Computed values

We ran r2SCAN+SOC on ordered K₀.₂Na₀.₈Cl (R3̄m) and found that its enthalpy of formation is -2.11 eV per atom. When TaGa₂SbO₈ (Cmmm) is calculated with SevenNet-l3i5 (machine-learned potential), the enthalpy of formation is -1.97 eV per atom. When PbInScCl₆ (P312) is calculated with HSE06, the enthalpy of formation is -1.66 eV per atom. When SnSrF₆ (Fm3̄m) is calculated with HSE06, the enthalpy of formation is -3.22 eV per atom. When AlIrHfMg (F4̄3m) is calculated with PBEsol+D3(BJ)-ATM, the enthalpy of formation is -0.65 eV per atom. When TaSi₃C₄ (R3m) is calculated with rev-vdW-DF2 (remark: doubtful: it includes the strain energy of another functional's geometry), the enthalpy of formation is -0.13 eV per atom. When InPd₃ (Pm3̄m) is calculated with PET-MAD-S 1.6 (machine-learned potential), the enthalpy of formation is -0.49 eV per atom. In the lab, InPd3 (I4/mmm) shows a formation enthalpy of -212.6 kJ/mol (powder, 320 K, liquid-tin solution calorimetry). We ran HSE06 on Hf2ZrS4Te2 (P3m1) (remark: doubtful: it includes the strain energy of another functional's geometry) and found that its enthalpy of formation is -1.48 eV per atom. We ran r2SCAN+rVV10+SOC on ordered Mg₀.₇₅Zn₀.₂₅Se₀.₂₅Te₀.₇₅ (Cm) (remark: doubtful: it includes the strain energy of another functional's geometry) and found that its enthalpy of formation is -0.96 eV per atom. When Al₄CuIr₂Ru (P4mm) is calculated with r2SCAN+D3(BJ), the enthalpy of formation is -0.81 eV per atom. When MgPb₄Se₅ (R3̄m) is calculated with PET-OMAD-S (machine-learned potential), the enthalpy of formation is -0.66 eV per atom. When Fr2Se2S (Cmc21) is calculated with r2SCAN+D3(BJ)-ATM+SOC, the enthalpy of formation is -0.95 eV per atom. We ran HSE06 on ordered Ga₂.₅Al₀.₅As₂Bi (P3m1) (remark: doubtful: it includes the strain energy of another functional's geometry) and found that its enthalpy of formation is -0.27 eV per atom. When Ir₂Ta (Cmcm) is calculated with PBEsol, the enthalpy of formation is -0.49 eV per atom. When PdCuAl2 (P4/mmm) is calculated with r2SCAN+D3(BJ)-ATM, the enthalpy of formation is -0.57 eV per atom. We ran SevenNet-l3i5 (machine-learned potential) on PrOF (P4/nmm) and found that its enthalpy of formation is -3.66 eV per atom. We ran r2SCAN on RuTi₅ (P4/mmm) and found that its enthalpy of formation is -0.24 eV per atom. We ran RPA@r2SCAN on B8 beryllium telluride and found that its enthalpy of formation is 0.01 eV per atom. When AlGaY₃N₅ (R3m) is calculated with HSE06, the enthalpy of formation is -1.12 eV per atom. When RbICl (P-1) is calculated with LDA (remark: doubtful), the enthalpy of formation is -1.58 eV per atom. We ran r2SCAN on Mg₃Cs₂SiAs₄ (C222) and found that its enthalpy of formation is -0.73 eV per atom. We ran PET-OMat-S (machine-learned potential) on IrCuGa4 (I422) and found that its enthalpy of formation is -0.23 eV per atom. When Sc₂CuO (R3m) is calculated with RPA@PBEsol (remark: doubtful: it includes the strain energy of another functional's geometry), the enthalpy of formation is -1.47 eV per atom. When Al₃IrHf₂ (R3̄m) is calculated with LDA, the enthalpy of formation is -0.71 eV per atom.